| Compound | Space group | Case | Theory | Remark | Result | experiment |
|---|---|---|---|---|---|---|
| 2H-Te$_{2}$W | - | - | hybrid DFT (HSE06) | - | calculated smallest direct gap 1.36 eV; bandgap calculated with spin–orbit coupling (SOC) 0.97 eV | Te2W (1T' monolayer, Pmn21): band gap 0.06 eV (monolayer, film, ARPES) |
| CdAs2 | P41212 | - | hybrid DFT (HSE06) | - | calculated smallest direct gap 1.55 eV | - |
| LaNiSn$_{2}$ | Cmcm, #63 | (131)-oriented surface, no spin | DFT (r2SCAN) | - | work function Φ 3.84 eV | - |
| C$_{4}$TaV$_{5}$ | C2/m, #12 | - | DFT (r2SCAN) | - | formation enthalpy -0.53 eV atom⁻¹ | - |
| LiS$_{4}$Y$_{3}$ | Pm$\bar{3}$m, #221 | (310)-oriented surface | DFT (r2SCAN) | - | surface energy per unit area 0.86 J/m^2 | - |
| Ag$_{3}$Ge$_{4}$P$_{6}$Sn | Fmm2, #42 | - | DFT (r2SCAN) | - | formation enthalpy -0.06 eV atom⁻¹ | - |
| GeSbTa | P4/nmm, #129 | - | r2SCAN+rVV10 | - | shear modulus 93 GPa; elastic modulus 229 GPa | - |
| K$_{3}$MoO$_{4}$ | P2$_{1}$/m, #11 | - | r2SCAN+U | - | calculated band-gap energy 1.27 eV | - |
| KLaP2Se6 | P21/c | - | an independent-particle absorption spectrum (r2SCAN+rVV10, shifted to HSE06's gap) | - | photon energy at which the absorption coefficient reaches 1 μm⁻¹ 3.10 eV; IPA birefringence Δn(0) in the static limit 0.141; polarization anisotropy of the absorption onset 0.09 eV; zero-frequency IPA refractive index n(0) 2.52; high-frequency dielectric constant ε$_{∞}$ in the independent-particle approximation 6.36; calculated absorption onset offset E$_{onset}$ − E$_{g}$ 0.11 eV | - |
| Cl$_{2}$LiNY$_{2}$ | P$\bar{3}$m1, #164 | - | r2SCAN+D4 | - | intermediate-to-maximum principal plasma frequency ratio 1; solar absorptance of a flat surface 55 % | - |
| CaSe$_{4}$Y$_{3}$ | Pm$\bar{3}$m, #221 | gap: HSE06, wavelength: 248, period: 100, width: 30, height: 150 | an index that was given by hand | with an index that was given by hand | wire-grid polarizer extinction ratio at 248 nm 56.3 dB; WGP transmittance at 248 nm 41 %; film refractive index at 248 nm 2.82; film extinction coefficient at 248 nm 1.56 | - |
| BaCa$_{2}$NP | P6$_{3}$/mmc, #194 | (10$\bar{1}$0)-oriented surface | DFT (r2SCAN) | - | E$_{vac}$ − E$_{VBM}$ 2.37 eV | - |
| Mg6Be24Se25S5 | P-4m2 | (100) surface | r2SCAN+rVV10 | - | surface energy per unit area 0.71 J/m^2 | - |
| LiCu2Mn6Te9 | Pmmn | - | r2SCAN+DMFT at 600 K with no U on the anions and a fixed double counting | - | daylight transmittance of a 10 nm film of the metal from dynamical mean-field theory 53 %; E$_{g}$ from paramagnetic DMFT optics 0.0 eV; optical spectral weight ratio SW_DMFT/SW_band (0.5 eV cutoff) 57 %; DMFT absorption coefficient at 5000 nm 12.5 per μm; DMFT-calculated reflectivity R at λ = 5000 nm 66 %; solar absorptance α$_{s}$ of a planar surface (DMFT) 66 % | - |
| YOs2Ge2 | I4/mmm | - | DFT (r2SCAN) | - | shear modulus 70 GPa; elastic modulus 183 GPa | - |
| D8m Mo$_{5}$Si$_{3}$ | - | - | isotropic Eliashberg theory in PBEsol | - | isotropic Eliashberg T$_{c}$ 1.6 K | - |